Simulation summary

formula  space group  case  method  calculated E_g^dir [eV]  observed
BaCaHf2O6  P4/mmm  at 10 GPa  DFT (LDA)  3.771  -
Sn2Ge2STe3  Cm  -  PBEsol0  1.371  -
Tl2PbSnICl5  Pmmm  -  PW91  1.024  -
La2ZnTiO6  R-3  -  DFT (LDA)  3.022  La2ZnTiO6 (P21/c): band gap = 3.9 eV (powder, diffuse reflectance)
gallium mononitride (GaN)  -  -  PBE0  3.668  band gap = 3.4 eV (bulk)
YPdSb  F-43m  on the lattice of YNiSb  DFT-HSE06  1.595  -
HgZnPI  Pmm2  +1% biaxial strain in the (001) plane  mBJ  2.050  -
Ba2ZrSnO6  Fm-3m  on the lattice of Ba2TiSnO6  DFT-PBEsol  4.785  unstrained BaZr0.5Sn0.5O3 (alloy, Pm-3m): band gap = 4.2 eV (UV-vis diffuse reflectance at room temperature)
cadmium diarsenide (CdAs2)  I4122  +2% biaxial strain in the (001) plane  DFT-PBEsol  0.744  -
2H-tungsten(IV) selenide  P63/mmc  +4.5% shear strain between [1-100] and [0001]  GW (G0W0 from PBE)  2.026  unstrained WSe2 (2H, P63/mmc): smallest direct gap = 1.73 eV
AlB5N6  P-62m  -  PBE+D3(BJ)  3.411  -
ordered Hf0.75Ti0.25O2  P-4m2  at 12 GPa  HSE03  3.657  -
PbMg5S3Se3  Cm  -  r²SCAN0  4.103  -
ScIn2GaN4  Cm  -1.5% biaxial strain in the (001) plane, other dimensions held  DFT (LDA)  1.183  -
WMoO6  Cmcm  -4.5% biaxial strain in the (001) plane  LAK  0.876  -
Cu4In3AlO8  P2/m  +1% uniaxial strain along [001], other dimensions held  DFT-r2SCAN  0.847  -
GeZr3O8  C222  -  HSEsol  5.199  -
strontium titanium trioxide (SrTiO3)  R3m  on the lattice of BaTiO3  GW (G0W0 from PBE)  5.201  unstrained SrTiO3 (cubic perovskite, Pm-3m): smallest direct gap = 3.77 eV (single crystal, 300 K, spectroscopic ellipsometry)
lanthanum lutetium oxide (LaLuO3)  P3m1  +1% biaxial strain in the (0001) plane  HSE03  5.035  LaLuO3 (Pnma): optical gap = 5.6 eV (at an unstated temperature, on a single crystal)
SnSi5C6  P3m1  +1.5% biaxial strain in the (0001) plane  PW91  2.524  -
KLaHf2O6  Amm2  -  HSE06@PBE  5.673  -
Si3H  P-3m1  +2% biaxial strain in the (0001) plane  GW (G0W0 from PBEsol)  1.711  -
YPbPI2  P-6m2  at 4 GPa  DFT-r2SCAN  0.478  -
KAlHf2O6  P4/mmm  -  DFT-HSE06  1.747  -
Cs2Ag2TiSe4  P42/mcm  -  DFT-HSE06  2.571  -
RbLiMgF4  P4/mmm  at 4 GPa  HSE06@PBE  8.074  -
Ga3AlP3As  Cm  -  DFT-PBE  1.493  -
ordered Hg0.25Zn0.75S  P3m1  -  DFT-PBE  1.000  -
cubic potassium hexabromostannate(IV)  -  +0.75% biaxial strain in the (001) plane  DFT-PBEsol  1.039  -
ordered SnS1.5Se0.5  Ima2  -1% biaxial strain in the (001) plane  HSE06@PBE  1.464  -
ordered Sn0.5Si0.5O2  P21  +2.4% uniaxial strain along [100]  mBJ  4.698  -
wurtzite cadmium(II) selenide  P63mc  -  r²SCANh  1.566  band gap = 1.7 eV (hexagonal)